formula	symmetry	method	result	measured
YPtSn3	Cmmm, #65	r²SCAN	mean interband ε″ (800–2500 nm) 27	-
SrCa5	Amm2	r²SCAN	theoretical electronic band gap 0.00 eV	-
BaBi2US6	R-3	r²SCAN+rVV10	theoretical min. direct gap 0.77 eV; theoretical Eg^SOC 0.61 eV	-
thallous perchlorate	Pnma, #62	r²SCAN	V/N 16.7 Å³/atom	volume 17.02 Å³/atom (diffraction)
Sc2SnSe	Pmmn, #59	r²SCAN	DOS at EF with SOC 0.26 per eV per atom	-
tetragonal bismuthyl chloride	-	r²SCAN shifted to the HSE06 gap + SOC	ordinary refractive index at 589 nm 2.58; refractive index along the c axis at 589 nm 2.36	refractive index 2.15 (bismoclite, at 589 nm, in the basal plane), refractive index 2.15 (at 589 nm, 298 K)
NbMo7	P4/mmm, #123	r²SCAN	4d orbital population per Nb atom (occupied states) 4.1; occupied Nb 4d band center relative to the Fermi level -2.62 eV; 4d orbital population per Mo atom (occupied states) 5.1; occupied Mo 4d band center relative to the Fermi level -2.77 eV	-
Mg(IO3)2·4H2O	P21/c	r²SCAN+rVV10 shifted to the HSE06 gap	refractive index along the b axis at 589 nm 1.73; principal refractive index at 589 nm (14° from a) 1.77; refractive index at 589 nm at 24° to the c axis 1.85	-
NaPO2F2	P-1, #2	HSE06	theoretical electronic band gap 7.22 eV	-
Ge3AsTe4	Imm2, #44	r²SCAN+rVV10	average net Bader charge per Ge atom 0.38 e; average net Bader charge per As atom -0.02 e; average net Bader charge per Te atom -0.28 e	-
Li3Y3ZrTe8	R-3m	r²SCAN+rVV10	Li-site Vzz 0.012 ×10²¹ V/m²; lithium electric field gradient (EFG) asymmetry parameter 0.55; Li quadrupolar coupling magnitude 0.011 MHz; max. NQR freq. (Li) 0.006 MHz; Y-site Vzz -0.74 ×10²¹ V/m²; yttrium electric field gradient (EFG) asymmetry parameter 0.20	-
LaPdAl	Pbcm, #57	r²SCAN	average Bader volume per La atom 23.5 Å^3; average Bader volume per Pd atom 26.2 Å^3; average Bader volume per Al atom 16.0 Å^3	-